## Y<sub>2</sub>(CN<sub>2</sub>)<sub>3</sub> in C2/m, no. 12
HSE06 results
computed band gap: 3.56 eV

## WNiB<sub>2</sub> in C2/m, no. 12, (11-2) surface plane, without spin polarization
r²SCAN results
E<sub>surf</sub>: 2.32 J/m2

## Pt<sub>4</sub>Zn<sub>3</sub>Ga in Pmmm, no. 47, spin-orbit: if heavy
the Boltzmann equation for a metal (on r2SCAN's electron-phonon coupling, with PBEsol's spin-orbit correction) results
phonon contribution to the electrical resistivity at 300 K at the r2SCAN level, with any spin-orbit coupling (SOC) correction included: 5.82 uOhm cm
phonon contribution to the resistivity at T = 300 K along the best-conducting axis: 4.26 uOhm cm
electrical resistivity anisotropy ratio (max/min): 1.86
electron mean free path λ at 300 K (r2SCAN, with any SOC correction): 25.1 nm
Drude momentum relaxation time of electrons at 300 K in r2SCAN, with any spin-orbit coupling correction included: 18.4 fs
300 K resistivity of 8-nm-wide square nanowires from r2SCAN, corrected for spin-orbit interaction where applicable: 13.8 uOhm cm

## BaOs2Si2 in Fddd
revTPSS results
crystallographic density D<sub>x</sub>: 9.48 g/cm3
total DOS at the Fermi energy: 0.27 per eV per atom

## columbite-type ZnV<sub>2</sub>O<sub>6</sub>
r2SCAN+U, harmonic results
minimum Γ-point optical phonon frequency using r2SCAN with a Hubbard U correction (imaginary modes negative): 68 1/cm
ω<sub>max</sub>(Γ) (r2SCAN+U, no LO-TO splitting): 931 1/cm
lowest vibrational frequency among modes that double the unit cell (r2SCAN with Hubbard U, negative for an unstable mode): 34 1/cm
lowest phonon frequency ω<sub>min</sub> in r2SCAN+U (negative if imaginary, otherwise set to 0): 0 1/cm
highest r2SCAN+U phonon frequency: 932 1/cm
average phonon frequency (r2SCAN+U): 401 1/cm
experimental value: ZnV2O6 (C2/m): highest zone-centre phonon 914 cm⁻¹ (powder, Raman)

## RaIn<sub>4</sub>Se<sub>7</sub> in C2/c, no. 15
r²SCAN results
computed band gap: 1.06 eV

## RuPtAl<sub>2</sub> in P4/mmm, no. 123, spin-orbit: if heavy
the Boltzmann equation for a metal (on r2SCAN's electron-phonon coupling, with PBEsol's spin-orbit correction) results
phonon contribution to the electrical resistivity at 300 K at the r2SCAN level, with any spin-orbit coupling (SOC) correction included: 3.67 uOhm cm
electrical resistivity due to phonon scattering at 300 K in the direction of highest conductivity (r²SCAN plus any spin-orbit coupling correction): 3.40 uOhm cm
resistivity anisotropy ρ<sub>max</sub>/ρ<sub>min</sub> (r2SCAN, with any spin-orbit correction): 1.28
electron mean free path λ at 300 K (r2SCAN, with any SOC correction): 63.4 nm
τ<sub>Drude</sub>(300 K): 60.1 fs
300 K resistivity of 8-nm-wide square nanowires from r2SCAN, corrected for spin-orbit interaction where applicable: 20.6 uOhm cm

## HfZrO<sub>4</sub> in P2<sub>1</sub>, no. 4
r²SCAN results
shear modulus: 112 GPa
Young modulus: 287 GPa

## defect chalcopyrite ZnAl<sub>2</sub>Te<sub>4</sub>, (102) surface plane
r²SCAN results
E<sub>surf</sub>: 0.45 J/m2

## Ta<sub>2</sub>O<sub>5</sub> in C2, no. 5
the Bethe-Salpeter equation for an X-ray absorption spectrum (on r2SCAN's bands) results
remark: at one of O's 3 sites
Bethe–Salpeter O 1s photoabsorption cross section at the lowest-energy peak: 1.33 Mb

## ScHfTi in P-6m2, no. 187
r²SCAN results
root-mean-square Fermi speed ⟨v_F²⟩^(1/2): 2.46 10⁵ m/s
plasma frequency along the a axis: 2.27 eV
plasma frequency ω<sub>p</sub> along b: 2.27 eV
ħω_p,c: 3.31 eV

## CrZrSbO<sub>6</sub> in P-31c, no. 163
r2SCAN+U results
E<sub>form</sub>: -2.57 eV/atom

## CsPbSb in P3m1, no. 156
r²SCAN results
E<sub>form</sub>: -0.45 eV/atom

## MgSi<sub>2</sub>P<sub>2</sub>Cl<sub>2</sub> in R3m, no. 160
HSE06 results
computed minimum direct energy gap: 2.90 eV

## LiFe2GaRh2O8 in P212121
r2SCAN+U results
shear modulus: 69 GPa
Young modulus: 183 GPa

## (C<sub>2</sub>H<sub>6</sub>)(CH<sub>4</sub>)(HCl)<sub>2</sub>(PClF<sub>2</sub>) in P1, no. 1, (100) surface plane
r2SCAN+rVV10 results
remark: perhaps lowered by a distortion
E<sub>surf</sub>: 0.09 J/m2

## AlH<sub>2</sub>SI<sub>3</sub> in P2<sub>1</sub>, no. 4
r2SCAN+rVV10 results
net magnetic moment μ: 0.00 Bohr magnetons per atom

## TiV<sub>2</sub>Si in Ama2, no. 40
r²SCAN results
highest magnetic moment on any atom: 1.17 μB
magnetic polarization J: 0.00 T
magnitude of the spin polarisation P at the Fermi energy: 0.00 %
energy gain of the FM state over the most stable alternative spin configuration: -60 meV per magnetic atom

## RbPrCdSe<sub>3</sub> in Cmcm, no. 63
r2SCAN+rVV10 results
remark: 4f moments left out
net magnetic moment μ: 0.00 Bohr magnetons per atom

## Mg<sub>4</sub>ZrN<sub>4</sub> in P-1, no. 2
Boltzmann equation in r2SCAN results
fraction of the phonon thermal conductivity carried by interband tunneling at 300 K (r2SCAN BTE): 7.94 %
κ<sub>L</sub>,max/κ<sub>L</sub>,min at 300 K (r2SCAN, BTE): 1.36
300 K lattice thermal conductivity (LTC) in the lowest-κ direction from r2SCAN Boltzmann transport calculations: 5.93 W m⁻¹ K⁻¹
mean relative phonon linewidth at 300 K (BTE, r2SCAN): 2.22 %
directionally averaged lattice thermal conductivity κ<sub>L</sub> at 300 K from the r2SCAN phonon BTE: 6.78 W m⁻¹ K⁻¹

## Cs<sub>4</sub>ZnSb<sub>2</sub> in R-3m, no. 166
an optimally tuned hybrid (PBE-based, with a spin-orbit correction) results
computed direct–fundamental bandgap difference (optimally tuned hybrid functional): 0.08 eV

## LiCaAsO<sub>4</sub> in P31c, no. 159
r²SCAN results
bulk elastic modulus: 75 GPa

## CaAl4O7 in C2/c
r²SCAN results
net magnetic moment μ: 0.00 Bohr magnetons per atom

## Mn3GeO8 in Pm
Boltzmann equation in r2SCAN results
remark: without scattering by spins
κ<sub>L</sub>,max/κ<sub>L</sub>,min at 300 K (r2SCAN, BTE): 2.42
300 K lattice thermal conductivity (LTC) in the lowest-κ direction from r2SCAN Boltzmann transport calculations: 27.23 W m⁻¹ K⁻¹
directionally averaged lattice contribution to the thermal conductivity at 300 K (DFT, r2SCAN): 40.7 W m⁻¹ K⁻¹